Computed values

r2SCAN run on KSbP2S6 (space group P21) finished: volume = 25.7 Å^3/atom [observed: volume = 24.63 Å³/atom (293 K, diffraction)]
r2SCAN run on Zr5Sb3S (space group P63/mcm) finished: volume = 21.0 Å^3/atom
r2SCAN run on Sr₄GaSn₃ (space group Pmm2, #25) finished: volume = 34.0 Å^3/atom
r2SCAN run on Pd5Ge (space group C2/m) finished: volume = 14.9 Å^3/atom
r2SCAN+D4 run on Y₂GeI₂ (space group R3̄m, #166) finished: volume = 33.0 Å^3/atom
r2SCAN run on AuScS₂ (space group R3̄m, #166) finished: volume = 22.8 Å^3/atom
r2SCAN run on Zr₄Ga₂S (space group C2/m, #12) finished: volume = 19.5 Å^3/atom
r2SCAN run on Sc₉Al₃N₂ (space group P3̄m1, #164) finished: volume = 18.5 Å^3/atom
r2SCAN run on niobium sesquioxide (Nb₂O₃) (space group C2/c, #15) finished: volume = 11.3 Å^3/atom
r2SCAN run on Rh4Zn3Sn (space group Im-3m) finished: volume = 14.1 Å^3/atom
r2SCAN run on HfZr (space group P6̄m2, #187) finished: volume = 22.5 Å^3/atom
HSE06 run on CdAsP (space group Pna2₁, #33) finished: volume = 25.4 Å^3/atom
r2SCAN run on Sc₂HfTiSn₂ (space group P4̄m2, #115) finished: volume = 22.5 Å^3/atom
r2SCAN run on Sc₃SiC₃ (space group Cmcm, #63) finished: volume = 13.3 Å^3/atom
r2SCAN run on Na₂UTeO₇ (space group Ama2, #40) finished: volume = 13.4 Å^3/atom
r2SCAN run on Sr₃Sc₄O₉ (space group R3, #146) finished: volume = 13.7 Å^3/atom